Calculated properties

r2SCAN gives tetragonal LaTeSe2O in P4/nmm, #129 a V/N of 23.9 A^3/atom.

When WCo3 (P63/mmc) is measured, the volume is 11.69 Å³/atom (diffraction). PET-OMat-S (machine-learned potential) predicts that hexagonal WCo3 in P-6m2, #187 has a V/N of 12.3 A^3/atom.